Q: What does r2SCAN+rVV10 give for 2H-chromium disulfide(0001) (P63/mmc, hexagonal)?
A: The surface energy is 0.19 J/m².

Q: What does r2SCAN+rVV10 give for KBaBi(BO3)2 (R-3m)?
A: The density is 5.30 g/cm³ and the cohesive energy is 5.62 eV/atom.

Q: What does DD-r2SCANH give for BeSiN2 (Pmc21)?
A: The theoretical band gap is 7.44 eV.

Q: What does r2SCAN+rVV10 give for ordered Bi2Te2.5S0.5 (Cm, monoclinic)?
A: The energy of formation is -0.28 eV per atom.

Task: estimate the HSE06 result for TiVO4 (C2221).
Answer: largest atomic moment 0.76 μB, magnetisation 0.17 T and lead of parallel spins over the best other order 7 meV per magnetic atom

Q: What does r2SCAN give for InGa2P3 (Cc)?
A: The density is 4.38 g/cm³, the energy above competing phases is 15 meV/atom and the cohesive energy is 3.50 eV/atom.

Task: estimate the HSE06 result for Hf31RuO64 (Cm).
Answer: theoretical band gap 2.39 eV

Q: What does PBEsol, with faces that a learned potential relaxed and DFT didn't give for A15 Ta3Ge?
A: The formation energy of a 5 nm particle, from slabs that a learned potential relaxed and DFT didn't is 0.108 eV per atom.

Q: What does the study of a defect (r2SCAN+rVV10, against HSE06's band edges, with one trapped carrier's self-interaction removed) give for the point defect P_S in LiNdS2 (R-3m, rhombohedral)?
A: The defect's formation energy in mid-gap, under the growth that favours it is 1.57 eV.

Task: estimate the HSE06 result for Cs3Bi2Cu3O6 (R-3m, rhombohedral).
Answer: theoretical band gap 2.78 eV

Q: What does HSE06 give for NaSnP (P63mc, hexagonal)?
A: The theoretical band gap is 1.04 eV.
Experimentally, it has an optical gap of 0.95 eV (from a Tauc plot for an indirect gap, at an unstated temperature, by diffuse reflectance).

Task: estimate the r2SCAN result for PaNi5 (P6/mmm, hexagonal) (remark: the magnetic order is undecided).
Answer: largest atomic moment 0.28 μB, magnetisation 0.11 T and size of the spin polarisation at Fermi level 56 %

Task: estimate the r2SCAN result for MnCo2 (P-3m1).
Answer: density 8.08 g/cm³, energy above competing phases 108 meV/atom, cohesive energy 4.27 eV/atom and states at Fermi level 0.59 per eV per atom

Task: estimate the r2SCAN+U result for PbMnO4 (Pbcn, orthorhombic) (remark: the magnetic order is undecided).
Answer: largest atomic moment 2.56 μB, magnetisation 0.51 T and lead of parallel spins over the best other order -1 meV per magnetic atom

Q: What does DD-r2SCANH with spin-orbit coupling give for TaVO5 (P4/n, tetragonal)?
A: The excess of the least direct gap over the band gap by DD-r2SCANH is 0.12 eV.

Task: estimate the r2SCAN result for cubic Laves phase YCo2.
Answer: density 7.44 g/cm³, energy above competing phases 51 meV/atom, cohesive energy 4.61 eV/atom and states at Fermi level 1.05 per eV per atom